[HSE] CaLaNi₂Si₄ (space group Amm2, no. 38): computed energy band gap = 0.00 eV
[HSE] TiMo2Si2C5 (space group P3m1): computed energy band gap = 0.00 eV
[SOGGA] CoPt₄ (space group R3̄m, no. 166), 120° magnetic spiral: computed energy band gap = 0.00 eV
[HSE] Fe2PtPdNi4 (space group P4/mmm): computed energy band gap = 0.00 eV
[GGA-PBEsol] ZnIn₂GeO₆ (space group P4/mmm, no. 123): computed energy band gap = 0.00 eV
[r²SCAN+D3(BJ)] In₃Ga₃S₂Te₄ (space group Cm, no. 8): computed energy band gap = 1.16 eV
[HSE06+D3] C₅H₁₀N₂Se₂ (space group C2/c, no. 15), using the C₅H₁₀N₂S₂ cell parameters: computed energy band gap = 3.76 eV
[HSE06+D3] CF₄ phase II, +1% biaxial strain parallel to (001): computed energy band gap = 11.78 eV
[GGA-PBEsol] Cu₂SnTe₃ (space group Imm2, no. 44): computed energy band gap = 0.00 eV
[HSE] Mg₂Zn₃S₂Te₃ (space group R3m, no. 160), under uniaxial strain of -1% in the [11̄00] direction: computed energy band gap = 1.58 eV
[HSE] Ba₂CdBi₂ (space group Cmc2₁, no. 36): computed energy band gap = 0.48 eV
[PBEsol+D3(BJ)] C₃H₅N₃O₄ (space group Cc, no. 9), external pressure of 6 GPa: computed energy band gap = 3.26 eV
[LDA] Ir₂AgRu₄ (space group Imm2, no. 44): computed energy band gap = 0.00 eV
[HSE] FeNi2Ga (space group P4/mmm): computed energy band gap = 0.00 eV
[LDA] Pb3S2Se (space group C2/c): computed energy band gap = 0.22 eV
[evGW0@r²SCAN] HfGeO₄ (space group C2/m, no. 12): computed energy band gap = 6.14 eV
[HSE] La₅Ag₄Cd (space group P4/mmm, no. 123): computed energy band gap = 0.00 eV
[evGW0@r²SCAN] MgCl2, sheet (remark: doubtful): computed energy band gap = 10.30 eV
[LAK] LaIrGa₅ (space group P4/mmm, no. 123), using the LaCoGa₅ cell parameters: computed energy band gap = 0.00 eV
[HSE] monoclinic Ba₂BiTaO₆, under uniaxial strain of +2% in the [100] direction: computed energy band gap = 3.53 eV [measured: Ba2BiTaO6 (R-3): band gap = 3.2 eV (film, 40 nm, optical absorption)]
[PBEsol+DMFT] Fe2Pt2PdMn2Ni (space group C2/m): computed energy band gap = 0.00 eV
[GGA-PBEsol] K₂CaTiSe₄ (space group P1, no. 1): computed energy band gap = 0.83 eV
[SCAN] HfSnS₂Te₂ (space group Imma, no. 74), -2.4% biaxial strain parallel to (001): computed energy band gap = 0.00 eV
[HSE12s] CrAl₁₂ (space group Im3̄, no. 204): computed energy band gap = 0.00 eV
[MS-PBEl] MnNiSn (space group F-43m): computed energy band gap = 0.00 eV
[HISS] GaSeS (space group P1): computed energy band gap = 2.07 eV
[r²SCANh] Sc₂Bi₂Sb₂Se₉ (space group Cm, no. 8): computed energy band gap = 1.40 eV
[r²SCAN+rVV10] TiPdSi₂ (space group P4/mmm, no. 123), +1% biaxial strain parallel to (001): computed energy band gap = 0.00 eV
[GGA-PBEsol] Ni₃In₂Bi (space group P6/mmm, no. 191), P6/mmm atomic arrangement with 67% mixed pairs: computed energy band gap = 0.00 eV
[HSE] YGa₆As₇ (space group R3m, no. 160): computed energy band gap = 1.17 eV
[HSE06+D3] In₄TeSeS₂ (space group P1, no. 1): computed energy band gap = 1.47 eV
[HSE] Cu₂SiTe₃ (space group Cc, no. 9): computed energy band gap = 0.88 eV